compound	symmetry	system	theory	remark	result	experimental value
BaCdAsF	P4/nmm, #129	-	DFT (PBEsol)	-	hole eff. mass (directional harmonic avg.) 0.350 m_e	-
VSn3S7Se	P3m1	+2% biaxial strain in the (0001) plane, other dimensions held	DFT (r2SCAN)	-	net magnetic moment μ 0.1 μB per atom	-
MnTe	Cmcm, #63	-	DFT (PBEsol)	-	lattice constant b 7.336 angstrom	-
Bi2SSeTe	-	two-dimensional (2D) nanosheet, biaxial in-plane strain ε = -1.5%	DFT (r2SCAN)	doubtful	ionization potential (IP) 6.1 eV	-
W2Mo	P-3m1, #164	-	EAM (force field)	-	cell volume per atom 16 Å³ per atom	-
SnSiO4	F-43m, #216	-	revPBE	doubtful	hole eff. mass (directional harmonic avg.) 2.221 m_e	-
Si2Bi2O	I4/mmm, #139	lattice fixed to that of Si2Sb2O	DFT (PBE)	-	density of states N(E) averaged over approximately E_F ± 0.2 eV 0.320 states/eV per atom	-
TaCo2Ag	Fm-3m, #225	-	SCAN	doubtful	density of states N(E) averaged over approximately E_F ± 0.2 eV 0.354 states/eV per atom	-
SnGeSb2Te5	R3m	-3.6% biaxial strain in the (0001) plane	r2SCAN+rVV10	-	theoretical energy gap 0.0 eV	-
NbNCl	Pmn21, #31	-	rev-vdW-DF2	-	cell volume per atom 19 Å³ per atom	-
In4GaAlN6	P3m1, #156	-	DFT (LDA)	-	cell volume per atom 14 Å³ per atom	-
AgSe	C2/c, #15	-	DFT (LDA)	-	minimum nearest-neighbour distance for Ag 2.527 angstrom	-
Ag2SnCl6	Fm-3m, #225	-	SevenNet-0 (machine-learned potential)	-	wavenumber of the lowest-lying optical phonon at the Brillouin zone centre (negative if imaginary) -102.6 1/cm	-
wurtzite InAs	P63mc, #186	uniaxial strain ∥ [1-100]: +1%	GFN1-xTB (tight binding)	without LO-TO splitting	ω_max(Γ) 231 1/cm	InAs (P63mc): highest zone-centre phonon 217.2 cm⁻¹ (nanostructure, 78 K, Raman scattering)
ZnSbS	Pnma, #62	-	AM05	doubtful: it includes the strain energy of another functional's geometry	formation energy from the elements -0.2 eV/atom	-
β-H2NiO2	-	-	LDA+U	-	largest atomic spin magnetic moment 1.670 μ_B	ordered moment 2 μB (beta, brucite type, powder, for Ni, neutron diffraction)
NaH6SeO6F	R3, #146	lattice fixed to that of NaH6TeO6F	DFT (PBE)	-	average nearest-neighbor distance 1.187 angstrom; mean Se-site bond distance (CN = 6) 1.830 angstrom	-
hexagonal Li3Sb	-	-	GW (G₀W₀@PBE)	-	theoretical energy gap 1.1 eV	band gap 1.0 eV (hexagonal, n-type photocathode)
HfZrVRe3	P63mc	+3% biaxial strain in the (0001) plane	DFT (PBE)	-	lattice strain perpendicular to the (0001) planes -2.937 %	-
Sb	Im-3m, #229	-	rVV10	-	transverse wave speed c_T in a polycrystalline solid 1.449 km s⁻¹; Debye temperature Θ_D from the average sound velocity 159.4 K	Sb (R-3m): Debye temperature 201 K; Sb (α-As type, R-3m): transverse speed of sound 1800 m/s
MnFe2Pd4Co5	Pmm2, #25	-	DFT (PBEsol)	-	cell volume per atom 12 Å³ per atom	-
AlInGa6Sb8	F-43m, #216	(110) biaxial strain, ε = +1%	DFT (r2SCAN)	-	strain energy 1.984 meV per atom; average in-plane stress (σ_xx + σ_yy)/2 (tensile > 0) 1.089 GPa	-
PbSi2	P3m1, #156	lattice fixed to that of SnSi2	DFT (PBE)	-	density of states N(E) averaged over approximately E_F ± 0.2 eV 0.102 states/eV per atom; G_Hill 32.17 GPa; VRH Young's modulus 83.40 GPa; c11 112.2 GPa; c12 47.01 GPa; c13 41.81 GPa	-
cuprite Cu2O	-	-	DFT (PBE)	-	G_Hill 7.48 GPa; VRH Young's modulus 21.96 GPa; c11 124.5 GPa; c12 106.1 GPa; c44 6.51 GPa	shear modulus 10.35 GPa (cuprite), Young's modulus 30.12 GPa (cuprite), C11 121 GPa, C12 105 GPa, C44 12.1 GPa (pulse-echo)